Computed values

Ba<sub>4</sub>PbO<sub>5</sub> [I4] was studied in HSE06, where its calculated band gap equals 3.39 eV.
Within PBEsol, Y<sub>2</sub>SbO<sub>2</sub> [I4/mmm] is found to have a calculated band gap of 0.00 eV.
Y2Sc3In2N7 [R3m] (-4.5% biaxial strain in the (0001) plane) was studied in r2SCAN+D3(BJ), where its calculated band gap equals 0.64 eV.
BeHgZnS<sub>3</sub> [Imm2] (-1.5% biaxial strain in the (100) plane) was studied in r2SCAN+D4, where its calculated band gap equals 1.72 eV.
CaScGe<sub>2</sub> [Amm2] was studied in WC, where its calculated band gap equals 0.00 eV.
SnSeS [P2/m] was studied in DD-RSH-CAM, where its calculated band gap equals 1.68 eV. As measured, SnSeS (alloy, P-3m1) has a band gap of 1.59 eV (nanostructure, diffuse reflectance).
Within r2SCAN+D3(BJ)-ATM, NaBiHf<sub>2</sub>O<sub>6</sub> [R3] (+3% uniaxial strain along [11-20], other dimensions held) is found to have a calculated band gap of 3.82 eV.
Within PBEsol, LaIrSi [P4/nmm] is found to have a calculated band gap of 0.00 eV. In the lab, LaIrSi (P213) shows a band gap of 0 eV (a metal, no gap).